We ran DFT-PBE on hexagonal palladium monotelluride (biaxial ε_∥ = +0.75%, (0001) plane) and found that its electronic density of states near the Fermi level (within about 0.2 eV) is 0.495 states/eV per atom and its mean magnitude of the group velocity on the Fermi surface is 6.024 10⁵ m/s.

We ran DFT-PBEsol on L21 HfNi2Al and found that its electronic density of states near the Fermi level (within about 0.2 eV) is 0.711 states/eV per atom, its mean magnitude of the group velocity on the Fermi surface is 3.928 10⁵ m/s, its G_H is 52.82 GPa, its Hill-averaged Young's modulus is 144.0 GPa, its elastic stiffness constant C11 is 237.8 GPa and its elastic stiffness constant C12 is 143.3 GPa.

We ran DFT-PBE on MoRuRhAl (space group P4mm) (on the lattice of NbRuRhAl) and found that its electronic density of states near the Fermi level (within about 0.2 eV) is 0.813 states/eV per atom and its mean magnitude of the group velocity on the Fermi surface is 3.522 10⁵ m/s.

We ran MS2 on A15 V3Sn and found that its electronic density of states near the Fermi level (within about 0.2 eV) is 1.307 states/eV per atom.

When HfTi3N4 (space group #123) is calculated with DFT-PBEsol, the electronic density of states near the Fermi level (within about 0.2 eV) is 0.404 states/eV per atom.

When hexagonal ReB2 (space group P63/mmc) is calculated with DFT (LDA), the electronic density of states near the Fermi level (within about 0.2 eV) is 0.209 states/eV per atom.

We ran DFT-PBEsol on L12 ScAl3 (space group Pm-3m) (on the lattice of ScGa3) and found that its electronic density of states near the Fermi level (within about 0.2 eV) is 0.308 states/eV per atom, its intraband plasma frequency ω_p (isotropic average) is 5.796 eV and its ⟨ρλ⟩ (orientational average) is 13.01 10⁻¹⁶ Ω m².

We ran DFT-PBE on TiNb2 (space group #164) (at the lattice parameters of TiW2) and found that its electronic density of states near the Fermi level (within about 0.2 eV) is 1.326 states/eV per atom and its mean magnitude of the group velocity on the Fermi surface is 2.897 10⁵ m/s.

When TaNbN2 (space group #187) is calculated with DFT-PBE (remark: doubtful), the electronic density of states near the Fermi level (within about 0.2 eV) is 0.071 states/eV per atom.

We ran DFT-r2SCAN on TaNi2 (space group #139) (ε_[110] = +1%, uniaxial) and found that its electronic density of states near the Fermi level (within about 0.2 eV) is 0.392 states/eV per atom, its mean magnitude of the group velocity on the Fermi surface is 4.517 10⁵ m/s, its intraband plasma frequency ω_p (isotropic average) is 4.292 eV and its ⟨ρλ⟩ (orientational average) is 13.38 10⁻¹⁶ Ω m².

When LaRh2Si2 (space group #139) is calculated with DFT-PBEsol, the electronic density of states near the Fermi level (within about 0.2 eV) is 0.519 states/eV per atom, the G_H is 87.42 GPa, the Hill-averaged Young's modulus is 218.1 GPa, the elastic stiffness constant C11 is 249.7 GPa, the elastic stiffness constant C12 is 125.5 GPa and the elastic stiffness constant C13 is 93.92 GPa.

We ran DFT-PBEsol on Hf2Ge (space group #140) and found that its electronic density of states near the Fermi level (within about 0.2 eV) is 0.388 states/eV per atom, its intraband plasma frequency ω_p (isotropic average) is 3.799 eV, its intraband plasma frequency ω_p (E ∥ ab) is 2.882 eV, its c-axis unscreened plasma energy is 5.166 eV, its ⟨ρλ⟩ (orientational average) is 17.80 10⁻¹⁶ Ω m² and its resistivity–mean free path product in the basal plane is 28.36 10⁻¹⁶ Ω m².

We ran DFT-r2SCAN on TiWN (space group #156) and found that its electronic density of states near the Fermi level (within about 0.2 eV) is 0.416 states/eV per atom and its mean magnitude of the group velocity on the Fermi surface is 5.468 10⁵ m/s.

When NaIn (space group Fd-3m) (+2.4% biaxial strain in the (001) plane) is calculated with DFT-PBEsol, the electronic density of states near the Fermi level (within about 0.2 eV) is 0.236 states/eV per atom, the mean magnitude of the group velocity on the Fermi surface is 7.416 10⁵ m/s, the intraband plasma frequency ω_p (isotropic average) is 3.777 eV, the intraband plasma frequency ω_p (E ∥ ab) is 3.951 eV, the c-axis unscreened plasma energy is 3.402 eV and the ⟨ρλ⟩ (orientational average) is 28.42 10⁻¹⁶ Ω m².

When LuNiC2 (space group #38) is calculated with optB88-vdW, the electronic density of states near the Fermi level (within about 0.2 eV) is 0.276 states/eV per atom and the mean magnitude of the group velocity on the Fermi surface is 3.886 10⁵ m/s.

We ran DFT-PBEsol on YAg2Cd (space group #225) and found that its electronic density of states near the Fermi level (within about 0.2 eV) is 0.674 states/eV per atom, its mean magnitude of the group velocity on the Fermi surface is 5.178 10⁵ m/s, its G_H is 22.14 GPa, its Hill-averaged Young's modulus is 61.19 GPa, its elastic stiffness constant C11 is 100.5 GPa and its elastic stiffness constant C12 is 78.97 GPa.

When CaNi2P2 (space group I4/mmm) is calculated with DFT-PBEsol, the electronic density of states near the Fermi level (within about 0.2 eV) is 0.427 states/eV per atom, the intraband plasma frequency ω_p (isotropic average) is 4.680 eV, the intraband plasma frequency ω_p (E ∥ ab) is 4.305 eV, the c-axis unscreened plasma energy is 5.351 eV, the ⟨ρλ⟩ (orientational average) is 12.13 10⁻¹⁶ Ω m² and the resistivity–mean free path product in the basal plane is 13.71 10⁻¹⁶ Ω m².

When YZn5 (space group #191) is calculated with DFT-PBEsol, the electronic density of states near the Fermi level (within about 0.2 eV) is 0.333 states/eV per atom, the G_H is 58.51 GPa, the Hill-averaged Young's modulus is 145.2 GPa, the elastic stiffness constant C11 is 157.7 GPa, the elastic stiffness constant C12 is 58.10 GPa and the elastic stiffness constant C13 is 56.46 GPa.

When Nb (space group Im-3m) is calculated with TPSS, the electronic density of states near the Fermi level (within about 0.2 eV) is 1.519 states/eV per atom and the mean magnitude of the group velocity on the Fermi surface is 5.594 10⁵ m/s.

We ran revTPSS on PtAl5 (space group #123) (at the lattice parameters of NiAl5) and found that its electronic density of states near the Fermi level (within about 0.2 eV) is 0.356 states/eV per atom.

We ran DFT-PBEsol on CaSn (space group #63) (at the lattice parameters of BaSn) and found that its electronic density of states near the Fermi level (within about 0.2 eV) is 0.512 states/eV per atom, its mean magnitude of the group velocity on the Fermi surface is 4.208 10⁵ m/s, its intraband plasma frequency ω_p (isotropic average) is 2.704 eV and its ⟨ρλ⟩ (orientational average) is 34.28 10⁻¹⁶ Ω m².

When B2 PdCu (space group Pm-3m) is calculated with DFT-PBE (remark: doubtful), the electronic density of states near the Fermi level (within about 0.2 eV) is 0.677 states/eV per atom.

When B1 niobium carbide (under 2.5 GPa) is calculated with DFT-PBE, the electronic density of states near the Fermi level (within about 0.2 eV) is 0.369 states/eV per atom and the mean magnitude of the group velocity on the Fermi surface is 8.087 10⁵ m/s.

We ran DFT-r2SCAN on D022 tantalum trialuminide and found that its electronic density of states near the Fermi level (within about 0.2 eV) is 0.134 states/eV per atom, its intraband plasma frequency ω_p (isotropic average) is 1.904 eV, its intraband plasma frequency ω_p (E ∥ ab) is 1.875 eV, its c-axis unscreened plasma energy is 1.960 eV, its ⟨ρλ⟩ (orientational average) is 56.30 10⁻¹⁶ Ω m² and its resistivity–mean free path product in the basal plane is 63.14 10⁻¹⁶ Ω m².

We ran DFT-PBEsol on TiIr3 (space group I4/mmm) and found that its electronic density of states near the Fermi level (within about 0.2 eV) is 0.727 states/eV per atom, its mean magnitude of the group velocity on the Fermi surface is 3.864 10⁵ m/s, its G_H is 188.5 GPa, its Hill-averaged Young's modulus is 472.9 GPa, its elastic stiffness constant C11 is 495.4 GPa and its elastic stiffness constant C12 is 236.5 GPa.

When YAg2B2C (space group #139) (at the lattice parameters of YNi2B2C) is calculated with DFT-PBE, the electronic density of states near the Fermi level (within about 0.2 eV) is 0.234 states/eV per atom.

We ran DFT-PBE on RuCuAl2 (space group #123) and found that its electronic density of states near the Fermi level (within about 0.2 eV) is 0.305 states/eV per atom, its mean magnitude of the group velocity on the Fermi surface is 6.531 10⁵ m/s, its intraband plasma frequency ω_p (isotropic average) is 5.483 eV, its intraband plasma frequency ω_p (E ∥ ab) is 5.746 eV, its c-axis unscreened plasma energy is 4.915 eV and its ⟨ρλ⟩ (orientational average) is 12.38 10⁻¹⁶ Ω m².

We ran DFT-PBEsol on Hf2TiZrN4 (space group #119) and found that its electronic density of states near the Fermi level (within about 0.2 eV) is 0.349 states/eV per atom, its G_H is 170.4 GPa, its Hill-averaged Young's modulus is 424.6 GPa, its elastic stiffness constant C11 is 609.4 GPa, its elastic stiffness constant C12 is 114.8 GPa and its elastic stiffness constant C13 is 114.1 GPa.

We ran DFT-r2SCAN on C54-titanium disilicide (ε_[010] = -1.5%, uniaxial) and found that its electronic density of states near the Fermi level (within about 0.2 eV) is 0.336 states/eV per atom, its intraband plasma frequency ω_p (isotropic average) is 5.399 eV and its ⟨ρλ⟩ (orientational average) is 11.96 10⁻¹⁶ Ω m². As measured, unstrained TiSi2 (Fddd) has a plasma energy of 4.2 eV (optical).

When delta′-niobium nitride (space group #194) is calculated with AM05, the electronic density of states near the Fermi level (within about 0.2 eV) is 0.200 states/eV per atom, the mean magnitude of the group velocity on the Fermi surface is 4.826 10⁵ m/s, the intraband plasma frequency ω_p (isotropic average) is 3.522 eV, the intraband plasma frequency ω_p (E ∥ ab) is 3.287 eV, the c-axis unscreened plasma energy is 3.952 eV and the ⟨ρλ⟩ (orientational average) is 20.37 10⁻¹⁶ Ω m². Measurements on NbN (Fm-3m) find a plasma energy of 9.15 eV (film, Drude-Lorentz fit to a published dielectric function), a plasma energy of 8.89 eV (film, Drude-Lorentz fit to a published dielectric function) and a plasma energy of 7.17 eV (film, 295 K, Drude-Lorentz fit to published optical spectra).

We ran DFT (LDA) on lanthanum dialuminide (LaAl2) (space group #227) (at the lattice parameters of CaAl2) and found that its electronic density of states near the Fermi level (within about 0.2 eV) is 0.608 states/eV per atom.

When WPt2 (space group #71) is calculated with LDA (VWN), the electronic density of states near the Fermi level (within about 0.2 eV) is 0.551 states/eV per atom and the mean magnitude of the group velocity on the Fermi surface is 5.691 10⁵ m/s.